First-principles data

alpha-LiAlO2 in R-3m by r²SCAN -> compression modulus 156 GPa
MgCdZn2Te4 in I-4 by r²SCAN -> compression modulus 44 GPa
TiTe4 in #124 by r2SCAN+rVV10 -> compression modulus 34 GPa
V3ZnO7 in #62 by r2SCAN+U -> compression modulus 81 GPa
Ti2CAs in #194 by r²SCAN -> compression modulus 182 GPa
Mo4N3 in #44 by r²SCAN -> compression modulus 356 GPa
Cu2Cr3SbS8 in R-3m by r²SCAN -> compression modulus 93 GPa
Ni7Ca3B2 in #194 by r²SCAN -> compression modulus 114 GPa
In4Pb3O12 in #2 by r2SCAN+rVV10 -> compression modulus 163 GPa
Hf3Si2 in #127 by r²SCAN -> compression modulus 150 GPa
HgCu2SiSe2S2 in #5 by r²SCAN -> compression modulus 73 GPa
Ti4C2O in #12 by r²SCAN -> compression modulus 193 GPa
cubic strontium titanate in #221 by r²SCAN -> compression modulus 190 GPa; vs measured: bulk modulus = 178.7 GPa (perovskite, isothermal)
RuMn3Ta2 in #194 by r²SCAN -> compression modulus 178 GPa
Ca2SrSb2 in #164 by r2SCAN+rVV10 -> compression modulus 34 GPa
Rh2O3(II)-type indium oxide by r2SCAN+rVV10 -> compression modulus 188 GPa; vs measured: In2O3 (Ia-3): bulk modulus = 184 GPa (powder, synchrotron XRD in diamond anvil cell at room temperature)
InZr3 in #221 by r²SCAN -> compression modulus 100 GPa
In2Hg3Te6 in #5 by r2SCAN+rVV10 -> compression modulus 31 GPa
ordered CuTe0.5S0.5 in #29 by r²SCAN -> compression modulus 76 GPa
Al9Co2Sr in #191 by r²SCAN -> compression modulus 91 GPa
palmierite-type strontium phosphate by r²SCAN -> compression modulus 96 GPa; vs measured: bulk modulus = 89.5 GPa (powder, room-temperature synchrotron XRD in multianvil press to 20 GPa)
LiNbO3-type InFeO3 by r2SCAN+U -> compression modulus 186 GPa
olivine-type Mg2SiS4 in Pnma by r²SCAN -> compression modulus 60 GPa
GaBe2CuSe4 in #121 by r²SCAN -> compression modulus 75 GPa
fluorite neptunium dioxide by r²SCAN -> compression modulus 212 GPa; vs measured: bulk modulus = 200 GPa
Mn4Zr3Ge4 in #71 by r²SCAN -> compression modulus 110 GPa
V7Ti in #166 by r²SCAN -> compression modulus 123 GPa
CdCu2SiSeS3 in #8 by r²SCAN -> compression modulus 78 GPa
ScSrGe in #139, NM calculation by r²SCAN -> compression modulus 45 GPa
alpha-ZrSi in Pnma by r²SCAN -> compression modulus 149 GPa
ScTe2 in P-3m1 by r2SCAN+rVV10 -> compression modulus 28 GPa
wurtz-stannite MgCu2SiSe4 by r²SCAN -> compression modulus 65 GPa